First-principles data

Rb2PdF6 (Fm-3m)
functional: hybrid DFT (HSE06)
lattice constant a: 8.719 Å
density: 3.921 g/cm³
mean distance to the nearest neighbour: 2.167 Å
shortest distance between two atoms: 1.902 Å
observed: a = 8.57 Å (cubic, X-ray powder diffraction)

LaVNiP2 (I-4m2), Ca substituting for La, 1 in 5
functional: DFT (r2SCAN)
lattice constant a: 3.852 Å
lattice constant c: 11.64 Å
mean distance from the doped site to its 16 nearest neighbours: 3.329 Å
change in volume per atom: -0.699 %

Zr$_4$TaC$_4$ (I4/m, tetragonal)
functional: DFT (r2SCAN)
lattice constant a: 7.298 Å
lattice constant c: 4.742 Å
density: 7.808 g/cm³
mean distance to the nearest neighbour: 2.213 Å
shortest distance between two atoms: 2.211 Å

InGa5Sb6 (P1), Pb substituting for In, 1 in 4
functional: DFT (r2SCAN)
lattice constant a: 4.402 Å
lattice constant b: 7.630 Å
lattice constant c: 11.64 Å
mean distance from the doped site to its 4 nearest neighbours: 2.893 Å
change in volume per atom: 1.194 %

Cu$_3$Nb$_2$O$_8$ (P$\bar{1}$, triclinic), As-for-Nb substitution (AsNb), site fraction 1/4
functional: DFT-PBEsol
remark: not the ground state
lattice constant a: 5.120 Å
lattice constant b: 5.375 Å
lattice constant c: 5.973 Å
mean distance from the doped site to its 6 nearest neighbours: 1.893 Å
change in volume per atom: -2.256 %

double perovskite Sr$_2$GdRuO$_6$
functional: DFT-PBEsol
remark: not the ground state
lattice constant a: 5.750 Å
lattice constant b: 5.834 Å
lattice constant c: 9.945 Å
observed: a = 5.81, b = 5.823 Å (powder, 295 K, X-ray Rietveld refinement, on the paper's own axes)

TiSn$_3$S$_6$Se$_2$ (C2, monoclinic)
functional: DFT (r2SCAN)
lattice constant a: 12.62 Å
lattice constant b: 7.396 Å
lattice constant c: 7.396 Å

LaScAl$_2$ (P4/mmm, tetragonal), Zn-for-Al substitution (ZnAl), doped with 12.5% zinc
functional: DFT (r2SCAN)
lattice constant a: 3.576 Å
lattice constant c: 7.240 Å
mean distance from the doped site to its 13 nearest neighbours: 3.234 Å
change in volume per atom: -0.630 %

chalcopyrite copper aluminum ditelluride, Ag-for-Al substitution (AgAl), doped with 10% silver
functional: DFT (r2SCAN)
lattice constant a: 6.045 Å
lattice constant c: 12.02 Å
mean distance from the doped site to its 4 nearest neighbours: 2.731 Å
change in volume per atom: 0.211 %

SmTlS2 (R-3m), Bi substituting for Sm, 1 in 7
functional: DFT-PBEsol
lattice constant a: 4.088 Å
lattice constant c: 21.55 Å
mean distance from the doped site to its 6 nearest neighbours: 2.814 Å
change in volume per atom: 0.170 %

Ag$_2$ZnAlF$_7$ weberite, Cd-for-Ag substitution (CdAg) (8-fold site), site fraction 1/8
functional: DFT (r2SCAN)
lattice constant a: 7.178 Å
lattice constant b: 10.19 Å
lattice constant c: 7.608 Å
mean distance from the doped site to its 8 nearest neighbours: 2.468 Å
change in volume per atom: 0.296 %

SrH$_4$O$_2$Cl$_2$ (C2/c, monoclinic), Br-for-Cl substitution (BrCl), site fraction 1/8
functional: r2SCAN+D3(BJ)
lattice constant a: 11.69 Å
lattice constant b: 6.393 Å
lattice constant c: 6.677 Å
mean distance from the doped site to its 2 nearest neighbours: 2.288 Å
change in volume per atom: 1.272 %

ZnAu$_2$F$_8$ (P2$_1$/c, monoclinic)
functional: DFT (r2SCAN)
lattice constant a: 5.517 Å
lattice constant b: 5.508 Å
lattice constant c: 10.77 Å

In$_2$Ga$_5$As$_5$Sb$_2$ (Cm, monoclinic)
functional: DFT (r2SCAN)
lattice constant a: 7.265 Å
lattice constant b: 4.195 Å
lattice constant c: 24.12 Å

monazite-type lanthanum vanadate, Sc-for-La substitution (Sc$_{La}$), site fraction 1/4
functional: DFT-PBEsol
lattice constant a: 6.654 Å
lattice constant b: 7.131 Å
lattice constant c: 8.052 Å
mean distance from the doped site to its 9 nearest neighbours: 2.465 Å
change in volume per atom: -4.411 %

3R-cuprous aluminate
functional: hybrid DFT (HSE06)
lattice constant a: 2.855 Å
lattice constant c: 16.93 Å
density: 5.108 g/cm³
mean distance to the nearest neighbour: 1.873 Å
mean distance from Cu to its 2 nearest neighbours: 1.861 Å
observed: a = 2.86, c = 16.95 Å (delafossite), density 5.104 g/cm³ (rhombohedral, X-ray)

Y$_2$CoAl (P4/mmm, tetragonal), Sn-for-Al substitution (SnAl), site fraction 1/8
functional: DFT (r2SCAN)
lattice constant a: 3.483 Å
lattice constant c: 7.244 Å
mean distance from the doped site to its 14 nearest neighbours: 3.355 Å
change in volume per atom: 0.847 %

A15 trimolybdenum silicide, Bi-for-Mo substitution (BiMo), site fraction 1/24
functional: DFT (r2SCAN)
lattice constant a: 4.925 Å
mean distance from the doped site to its 14 nearest neighbours: 2.939 Å
change in volume per atom: 2.500 %

Rb$_3$NaW$_2$O$_8$ (P$\bar{3}$m1, trigonal), P-for-O substitution (PO) (2-fold site), site fraction 1/16
functional: DFT (r2SCAN)
lattice constant a: 6.180 Å
lattice constant c: 8.257 Å
mean distance from the doped site to its nearest neighbour: 2.319 Å
change in volume per atom: 5.679 %

Ta$_3$W$_3$B$_4$ (Cm, monoclinic)
functional: DFT (r2SCAN)
lattice constant a: 8.553 Å
lattice constant b: 8.612 Å
lattice constant c: 3.252 Å

Ag2CuAl2 (R-3m)
functional: DFT (r2SCAN)
lattice constant a: 2.863 Å
lattice constant c: 32.53 Å
density: 7.189 g/cm³
mean distance to the nearest neighbour: 2.657 Å
shortest distance between two atoms: 2.577 Å

Cs$_3$GaP$_2$ (P2$_1$/c, monoclinic), Si-for-Ga substitution (SiGa) (site 1 of 2), site fraction 1/8
functional: DFT (r2SCAN)
lattice constant a: 11.22 Å
lattice constant b: 8.754 Å
lattice constant c: 19.03 Å
mean distance from the doped site to its 3 nearest neighbours: 2.243 Å
change in volume per atom: -0.209 %

Ga$_6$As$_5$Sb (P3m1, trigonal), Ge-for-Sb substitution (GeSb), site fraction 1/4
functional: DFT (r2SCAN)
lattice constant a: 4.026 Å
lattice constant c: 20.05 Å
mean distance from the doped site to its 4 nearest neighbours: 2.422 Å
change in volume per atom: -1.273 %

LiSc$_2$NbN$_4$ (Fmm2, orthorhombic), C-for-N substitution (CN) (next to 1 Li, 1 Nb and 4 Sc), site fraction 1/16
functional: DFT (r2SCAN)
lattice constant a: 6.228 Å
lattice constant b: 9.069 Å
lattice constant c: 6.225 Å
mean distance from the doped site to its 6 nearest neighbours: 2.234 Å
change in volume per atom: 0.545 %